## tetragonal KSr2GdTe4 [I4/mmm, #139], transition: Néel
r2SCAN+rVV10 fit to orders, Monte Carlo results
Néel temperature by the fit to orders: 9 K

## brownmillerite Sr2Co2O5 [Pnma, #62], transition: Néel
r2SCAN+U fit to orders, Monte Carlo results
Néel temperature by the fit to orders: 487 K
experiment: SrCoO2.5 (Ima2): Néel temperature = 537 K (by differential scanning calorimetry, on a polycrystal)

## CdCl2-type CoCl2 [R-3m]
r2SCAN+U fit to orders, Monte Carlo results
Néel temperature by the fit to orders: 16 K
experiment: Néel temperature = 24.9 K (specific heat maximum)

## TlFe2OF5 [Immm]
r2SCAN+U fit to orders, Monte Carlo results
Néel temperature by the fit to orders: 434 K